First-principles data

calcium metatantalate (P4₂/mnm, no. 136) (biaxially strained by +1.6% in the (100) plane) was studied in DFT (PBE) (remark: doubtful), where its energy relative to the unstrained cell equals 5.353 meV/atom.
ordered GaP₀.₅As₀.₅ (Cm, no. 8) (biaxially strained by -1% in the (100) plane) was studied in GLLB-SC, where its hole mass (harmonic mean over directions) equals 0.219 m_e.
When PVO4 (Cmcm) is measured, the ordered moment is 0.8 μB (for V, at 2 K, by neutron diffraction, on a powder). Within DFT (PBE), CrVO4-type PVO₄ (Cmcm, no. 63) (-3.6% uniaxial strain parallel to [100]) (remark: not the ground state) is found to have a largest spin moment on one atom of 1.503 μB, an energy relative to the unstrained cell of 10.02 meV/atom and a uniaxial stress, positive in tension of -7.989 GPa.
Within DFT (PBEsol), Cu₂ZnHfSe₄ (I4̄2m, no. 121) is found to have an energy of formation of -0.57 eV per atom.
Within PBE+rVV10L, marcasite-type RuTe2 (Pnnm) is found to have a computed smallest direct gap of 1.033 eV.
Within DFT (PBE), ordered Ba₀.₅Sr₀.₅ZrO₃ (Amm2, no. 38) is found to have a mean electron mass of 0.50 electron masses.
ordered InP₀.₅As₀.₂₅Sb₀.₂₅ (Pm, no. 6) was studied in HSEsol (remark: doubtful: the step to a band edge, which was taken from another method's bands, may not hold here), where its computed band gap equals 0.00 eV.
Within AM05, MnAu₂ (I4/mmm, no. 139) is found to have a volume of 15.9 Å³ per atom.
NaAu3O2 (P-3m1) was studied in DFT (PBE) (remark: without LO-TO splitting), where its top optical phonon equals 523 cm⁻¹.
Al5P2As2Sb (I-4m2) was studied in DFT (PBE) (remark: doubtful), where its hole mass (harmonic mean over directions) equals 0.420 m_e.
Within PET-OMAD-S (machine-learned potential), TaNb₅CN₅ (P3m1, no. 156) (remark: without LO-TO splitting) is found to have a top optical phonon of 672 cm⁻¹.
PtSi₂C₂Sn (Imm2, no. 44) (-1% uniaxial strain parallel to [100]) was studied in DFT (PBE) (remark: doubtful), where its density of states within about 0.2 eV of the Fermi level equals 0.144 states/eV per atom.
Mn₃AlGe (Pm3̄m, no. 221) (10 GPa) was studied in DFT-LDA (remark: doubtful), where its volume equals 14.6 Å³ per atom.
Fe₇PtPd₆ (P4/mmm, no. 123) was studied in MACE-MPA-0 (machine-learned potential), where its volume equals 14.0 Å³ per atom.
Measurements on TaN (P-6m2) find a volume of 10.78 Å³/atom (diffraction). Within DFT (PBEsol), theta-TaN (P-6m2) is found to have a volume of 10.6 Å³ per atom.
TiSnO₄ (Pnc2, no. 30) (-1.6% uniaxial strain parallel to [010]) was studied in rigid-ion Morse (force field), where its volume equals 11.1 Å³ per atom.
Hf₂ZrGeO₈ (Pmm2, no. 25) was studied in DFT (PBE), where its volume equals 11.2 Å³ per atom.
V₆PtSi (Pm3̄, no. 200) was studied in DFT (PBE) (remark: doubtful), where its longitudinal speed of sound in a polycrystal equals 6.386 km/s, its transverse speed of sound in a polycrystal equals 3.348 km/s and its elastic Debye temperature equals 468.5 K.
Within PET-OMAD-S (machine-learned potential), In3AlGa2As6 (P31m) is found to have a bulk modulus of 59 GPa.
Within r²SCAN+D3(BJ), ordered GaTe₀.₇₅Se₀.₂₅ (P3m1, no. 156) is found to have a volume of 29.0 Å³ per atom.
In experiments on GaN (P63mc), the band gap is 3.39 eV (2H, 300 K). Within HSE03, gallium nitride is found to have a computed band gap of 2.98 eV.
Ta7WC6Si2 (Cm) (+1.6% uniaxial strain along [001]) was studied in MACE-MPA-0 (machine-learned potential), where its volume equals 12.7 Å³ per atom.
Sc3GaGe (Pm-3m) was studied in PET-OMAD-S (machine-learned potential) (remark: without LO-TO splitting), where its top optical phonon equals 394 cm⁻¹.
Fe₃CoPd₈ (P2/m, no. 10) was studied in EAM (force field), where its lowest optical phonon at the zone centre (negative if imaginary) equals 65.03 cm⁻¹.
Measurements on unstrained MgSe (zinc blende, F-43m) find a band gap of 4.05 eV (300 K). wurtzite magnesium selenide (biaxially strained by +4.5% in the (112̄0) plane) was studied in HSE03, where its computed band gap equals 2.94 eV.
Na₆CdBr₈ (Fm3̄m, no. 225) was studied in r²SCAN+D3(BJ), where its volume equals 26.9 Å³ per atom.
ordered Pd₂Ge₀.₇₅Si₀.₂₅ (Pmm2, no. 25) (8 GPa) was studied in DFT (PBEsol), where its density of states within about 0.4 eV of the Fermi level equals 0.427 states/eV per atom.
lithium thiophosphate (I4̄2m, no. 121) (+1% uniaxial strain parallel to [110]) was studied in DFT (PBEsol) (remark: without LO-TO splitting), where its top optical phonon equals 528 cm⁻¹.
Within MACE-MPA-0 (machine-learned potential), Sr2HfNbO6 (P4/mmm) is found to have a lowest optical phonon at the zone centre (negative if imaginary) of -44.14 cm⁻¹.
Experiment gives unstrained BN (hexagonal, P63/mmc) a band gap of 5.95 eV (single crystal, direct, estimated from experiment). h-boron nitride (biaxially strained by -1.2% in the (0001) plane) was studied in GW (G0W0 from PBE), where its computed band gap equals 5.29 eV.
Within DFT (PBEsol), PbPdCo₂O₄ (P2/m, no. 10) (+0.75% uniaxial strain parallel to [010]) is found to have a longest distance from O to its first shell of neighbours of 2.174 Å and a mean transverse strain of -0.190 %.
Within DFT-LDA, TaSiCSn (Pmm2, no. 25) (5 GPa) is found to have a density of states within about 0.2 eV of the Fermi level of 0.540 states/eV per atom.